Formula  Symmetry  Case  experiment  Method  Remark  Result
Sn5Ge2Pb3  R3m  -  -  MACE-MPA-0 (machine-learned potential)  -  C44 7.99 GPa; polycrystalline Poisson's ratio ν (Hill average) 0.378; vL (polycrystal) 2.674 km s⁻¹; transverse acoustic velocity vT in polycrystalline form 1.183 km s⁻¹; elastic-constant Debye temperature TD 121.3 K
Al1 As1 In4 Sb4  I-4m2  -  -  r2SCAN  -  cell volume per atom 32.6 Å3/atom
Ca3 Cu2 Mg2 P4  P-3m1  -  -  LDA+SOC  doubtful: the gap is so narrow that the bands may be inverted  harmonic average of the effective mass of holes over crystal directions 0.210 m0
B1 In6 P2 Sb5  R3m  -  -  r2SCAN  -  electronic density of states near the Fermi level (within about 0.4 eV) 0.093 states/eV per atom
Cd2 Hg1 Mg3 Te6  Cm  +3% uniaxial strain along [100]  -  PET-MAD-S 1.6 (machine-learned potential)  -  cell volume per atom 34.8 Å3/atom
Rh1 Ti7  Fm-3m  -  -  PBEsol  doubtful: the average over energy may be far from the value at the Fermi level itself, and can even change the other way  electronic density of states near the Fermi level (within about 0.2 eV) 1.727 states/eV per atom
K2PdS2  Immm  -  -  LDA  -  cell volume per atom 22.3 Å3/atom
Mn1 Mo1 Ni6  P-6m2  -  -  MACE-MPA-0 (machine-learned potential)  -  polycrystalline shear modulus in the Voigt-Reuss-Hill approximation 89.77 GPa; isotropic Young's modulus in the Voigt–Reuss–Hill (VRH) scheme 235.1 GPa; C11 344.9 GPa; C12 151.2 GPa; C13 125.3 GPa; C33 359.8 GPa
Ge3 Pb5  Fmm2  -  -  PBEsol  -  cell volume per atom 33.8 Å3/atom
SrPb2Br6  R-3m  -  -  LDA  doubtful: it includes the strain energy of another functional's geometry  formation enthalpy -1.55 eV atom⁻¹
B19 VPt  -  +3.6% uniaxial strain along [100]  VPt (Pmma): a = 4.42 Å (on the paper's own axes)  r2SCAN  -  unit-cell edge length a 4.540 Å; length of lattice vector b 2.670 Å; c-axis length 4.721 Å; crystal density 14.28 g/cm^3; mean nearest-neighbour distance 2.670 Å; shortest center-to-vertex distance in the Pt coordination polyhedron 2.670 Å
Fe1 Rh5  P4/mmm  at 10 GPa  -  rMS-RPBEl  not the ground state  electronic density of states near the Fermi level (within about 0.2 eV) 1.115 states/eV per atom; near-EF spin polarization 3.08 %; maximum spin magnetic moment on a single atom 2.619 μ_B
Fe1 V1  Imma  -  Fe1 V1 (Pm-3m): saturation moment per atom = 0.41 μB (saturation magnetisation)  r2SCAN  doubtful  net magnetization 0.56 μB per atom
Nb7Co6  R-3m  +1% uniaxial strain along [11-20]  -  PET-OMat-S (machine-learned potential)  -  cell volume per atom 14.5 Å3/atom
Ga1 Se1 Te1  P1  -  -  PBEsol  -  incompressibility 35 GPa
Mo1 Se4 Sn1  Imm2  -  -  r²SCAN+rVV10  -  cell volume per atom 24.5 Å3/atom